Compound	Symmetry	System	Theory	Remark	Result	lab value
TiNiAl5	Cm	-	PBEsol	-	density of states within about 0.4 eV of the Fermi energy 0.611 states/eV per atom	-
Nb2V3Rh	P63/mmc	Ta substituting for Nb, 1 in 12	HISS	-	density of states within about 0.4 eV of the Fermi energy 0.651 states/eV per atom	-
WTi2SnS8	C2/m	neutral antisite Sn on the Ti sublattice (SnTi), periodic cell with 36 atoms	rev-vdW-DF2	-	density of states within about 0.4 eV of the Fermi energy 0.347 states/eV per atom	-
quaternary Heusler CrFeCoGa	F-43m	-	LDA	-	density of states within about 0.4 eV of the Fermi energy 1.175 states/eV per atom; spin polarization near the Fermi level 66.16 %; largest local spin magnetic moment μ_spin 1.468 Bohr magnetons	-
TiCo4Au	F-43m	-	PBEsol	doubtful	density of states within about 0.4 eV of the Fermi energy 1.285 states/eV per atom; spin polarization near the Fermi level -59.62 %; largest local spin magnetic moment μ_spin 1.277 Bohr magnetons	-
Sr2AgGa	P21/m	-	optB88-vdW	-	density of states within about 0.4 eV of the Fermi energy 0.719 states/eV per atom	-
Cu4O3	I41/amd	-	EV93	-	density of states within about 0.4 eV of the Fermi energy 0.384 states/eV per atom; spin polarization near the Fermi level 11.07 %; largest local spin magnetic moment μ_spin 0.381 Bohr magnetons	ordered moment = 0.46 μB (single crystal, for Cu, single-crystal neutron diffraction)
VNbMo2O10	P4mm	neutral vacancy on the O sublattice (v(O)) (next to 1 Nb), periodic cell with 28 atoms	r2SCAN-L	-	density of states within about 0.4 eV of the Fermi energy 0.308 states/eV per atom; spin polarization near the Fermi level 7.65 %; total magnetic moment per cell 3.863 Bohr magnetons; largest local spin magnetic moment μ_spin 0.788 Bohr magnetons	-
TiNbCSn	P-6m2	neutral Sn vacancy (next to 6 Sn and 6 Ti), 32-atom cell	PBEsol	-	density of states within about 0.4 eV of the Fermi energy 0.591 states/eV per atom	-
NaIrPb2O6	R3	neutral vacancy on the Na sublattice (VNa), periodic cell with 40 atoms	r2SCAN+SOC	-	density of states within about 0.4 eV of the Fermi energy 0.372 states/eV per atom	-
MnCoAl	P4/nmm	-	N12	-	density of states within about 0.4 eV of the Fermi energy 0.964 states/eV per atom; spin polarization near the Fermi level -30.42 %; largest local spin magnetic moment μ_spin 1.271 Bohr magnetons	-
Zr4Mo4CN7	Pm	neutral vacancy on the Mo sublattice (VMo) (site 1 of 4), periodic cell with 32 atoms	PBEsol	-	density of states within about 0.4 eV of the Fermi energy 0.346 states/eV per atom	-